DFT results

[DFT-PBEsol] trigonal yttrium oxyselenide (Y2O2Se) in #164, +1% uniaxial strain along [0001]: hole mass (harmonic mean over directions) = 0.597 m_e, energy relative to the unstrained cell = 0.872 meV/atom, uniaxial stress, positive in tension = 1.665 GPa
[DFT-PBE] orthorhombic RuCo2O4 in #74: density of states within about 0.4 eV of the Fermi level = 0.551 states/eV per atom, spin polarisation near the Fermi level = -13.38 %, largest spin moment on one atom = 2.149 μB
[DFT-PBEsol] rhombohedral Mo3Hf2N5 in #166: energy of formation = -0.9 eV per atom
[DFT-r2SCAN] trigonal Sn2Fe6Hf3C in #164 (remark: doubtful: it includes the strain energy of another functional's geometry): energy of formation = 0.4 eV per atom
[DFT-PBE] Sm2FeAl in Pbcm: energy of formation = -0.1 eV per atom
[LDA+U] cubic VCa3O4 in #221: mean electron mass = 0.92 electron masses
[DFT-r2SCAN] trigonal Si3C2Ge in #156, at 15 GPa: density of states within about 0.4 eV of the Fermi level = 0.156 states/eV per atom
[DFT-HSE06] cubic PbCs2GeI6 in #225: computed band gap = 1.2 eV
[DFT-r2SCAN] B2 MnPd in #221 (remark: not the ground state): net moment = 2.3 μB per atom
[DFT-PBE] cubic NiGdSb in #216: largest spin moment on one atom = 6.803 μB
[revTPSS] cubic iron platinum (FePt) in #221 (remark: not the ground state): net moment = 1.7 μB per atom [measured: FePt (P4/mmm): saturation moment per atom = 1.7 μB (magnetization)]
[PBE+D3(BJ)] In2GaAlS6 in R3: computed band gap = 0.7 eV
[PBE+D3(BJ)] rock-salt magnesium selenide in #225: volume = 21 Å³ per atom
[AM05] trigonal Ni7Ge2Si2 in #156, at 6 GPa: density of states within about 0.4 eV of the Fermi level = 0.498 states/eV per atom
[DFT-r2SCAN] Cu2CdSnO4 in P4mm (remark: doubtful): largest spin moment on one atom = 0.229 μB
[PBE+D3(BJ)] tetragonal AlGa2InAs4 in #115: mean electron mass = 0.03 electron masses